Simulation summary

NbWSe4 in P-6m2, Sb substituting for Nb, 1 in 4; rVV10; near-Fermi-level density of states (DOS, window half-width ≈ 0.4 eV): 0.291 states/eV per atom
PdPtZn2 in Pmmm; GGA-PBE (remark: doubtful: it includes the strain energy of another functional's geometry); E_f: -0.54 eV per atom
GeSi3Sn2 in I-4m2; MACE-MPA-0 (machine-learned potential); E_f: 0.13 eV per atom
Mo2NbS8W in Pmm2, neutral S vacancy (site 1 of 4), 24-atom cell; GFN1-xTB (tight binding); near-Fermi-level density of states (DOS, window half-width ≈ 0.4 eV): 0.404 states/eV per atom
PtGe2 in Pnnm, (100) surface, 8.6 Å film; GGA-PBE; near-Fermi-level density of states (DOS, window half-width ≈ 0.2 eV): 0.630 states/eV per atom
3R-MoSe2, two-dimensional structure, 2 layers; PBE+D3(BJ); hole eff. mass (directional harmonic avg.): 1.316 mₑ
Hf2Ti3CN4 in R-3m, neutral Ti vacancy (site 2 of 2), 40-atom cell; r2SCAN meta-GGA; near-Fermi-level density of states (DOS, window half-width ≈ 0.4 eV): 0.346 states/eV per atom
SSeZr in P3m1; PET-OMAD-S+D3(BJ) (machine-learned potential); mean atomic volume: 21.5 Å3/atom
Ge3CSi12 in Pm; GGA-PBEsol; mean atomic volume: 19.1 Å3/atom
CdS2SeZn2 in I-4m2, (100) slab, 4.0 Å film; PET-MAD-S 1.6 (machine-learned potential); surface energy: 0.39 J m-2
Ag2S in Cmcm, (100) slab, 4.7 Å film; GGA-PBEsol; average nearest-neighbour interatomic distance: 2.358 angstrom; geometric slab thickness excluding atomic radii: 3.827 angstrom; separation of the closest pair of atoms: 2.345 angstrom
Al2GaInSe3Te in Cm, two-dimensional structure, 1 layer; optB88-vdW (remark: doubtful); CBM depth below vacuum: 4.17 eV
InN2Sc in R-3m, (11-20) slab, 14.8 Å film; r2SCAN meta-GGA; CBM depth below vacuum: 3.49 eV
GeSe2 in I-42d; GGA-PBE; cell length a: 6.042 angstrom; c-axis lattice parameter: 9.651 angstrom; crystallographic density D_x: 4.347 g/cm3; average nearest-neighbour interatomic distance: 2.402 angstrom; separation of the closest pair of atoms: 2.402 angstrom [lab value: a = 5.731, c = 9.691 Å (powder X-ray diffraction); GeSe2 (orthorhombic): density 4.345 g/cm³]
Cd5SSe5Zn in Cm, Au-for-Cd substitution (site 1 of 5), 10% Au; GGA-PBE; cell length a: 22.39 angstrom; b: 4.260 angstrom; c-axis lattice parameter: 7.401 angstrom; average distance from the impurity site to the 4 nearest atoms: 2.605 angstrom; relative change in mean atomic volume: -1.036 %
layered hexagonal AlN in P63/mmc, (10-10) surface, 11.4 Å film; PBE0@PBE; ionization potential (IP): 5.84 eV [lab value: AlN (P63mc): ionisation energy 9.5 eV (air-exposed epitaxial film, unchanged after sputter and anneal, synchrotron ARUPS)]
CoRh in P-6m2, (11-20) slab, 5.3 Å film; GGA-PBE; net magnetization: 1.49 μB per atom
Ba3O5Ti in I4/mcm, neutral Ti vacancy, 36-atom cell; LDA+U; net spin magnetic moment per cell: 4 μB; maximum local spin moment: 0.601 μB
InN4Sc2Y in Pmm2, under +2% of biaxial strain in the (001) plane (on the ordered crystal's own axes); PBE0; theoretical largest energy gap near the Fermi level: 2.490 eV; theoretical HOMO-LUMO gap: 2.490 eV
zinc-blende GaAs in F-43m, (110) surface, 12.2 Å film; r2SCAN meta-GGA (remark: doubtful: it includes the strain energy of another functional's geometry); surface energy: 0.72 J m-2 [lab value: surface energy 0.73 J/m² (single crystal, (110) face, indentation bend fracture)]
La4O24Te3Ti5 in P1, neutral O vacancy (site 22 of 24), 36-atom cell, from the pure elements; GGA-PBE; defect formation energy: 2.01 eV
NiCu5 in C2/m, (100) surface, 4.1 Å film; optB88-vdW; theoretical energy band gap: 0.00 eV
beta-Sn in I4_1/amd; DFT-LDA; near-Fermi-level density of states (DOS, window half-width ≈ 0.2 eV): 0.494 states/eV per atom; mean magnitude of the group velocity on the Fermi surface: 12.58 10⁵ m/s
BrCa2Cl3 in P-6m2, (11-20) slab, 11.8 Å film; r2SCAN meta-GGA; surface energy: 0.14 J m-2
MgCd2ZnS4 in P3m1; MACE-MPA-0 (machine-learned potential); elastic modulus C44: 14.72 GPa; Hill-averaged Poisson ratio: 0.353; v_L (polycrystal): 4.521 km/s; polycrystalline transverse sound velocity: 2.157 km/s; Θ_D (elastic): 250.5 K
MgO in F-43m; PBEsol+U; mean atomic volume: 12.0 Å3/atom [lab value: MgO (Fm-3m): volume 9.34 Å³/atom (diffraction)]
SSeSn2Te2 in P2/m; HSE03; theoretical energy band gap: 0.00 eV
AlBCu2Se4 in I-4; PBE+D3(BJ); hole eff. mass (directional harmonic avg.): 0.413 mₑ
MoS5TeW2 in Cm, two-dimensional structure, 1 layer; PBE+D3(BJ); hole eff. mass (directional harmonic avg.): 0.542 mₑ
ClCuFH in R3m, two-dimensional structure, 2 layers; PBE+D3(BJ); vertical height h between the lowest and highest atoms: 9.102 angstrom; average spacing between neighboring layers: 5.866 angstrom
CoAgAl2 in P4/mmm, (110) surface, 6.0 Å film; DFT-LDA; net magnetization: 0.04 μB per atom
CoTi in Pm-3m, (110) slab, 8.3 Å film; GGA-PBE; near-Fermi-level density of states (DOS, window half-width ≈ 0.2 eV): 0.749 states/eV per atom; maximum local spin moment: 0.711 μB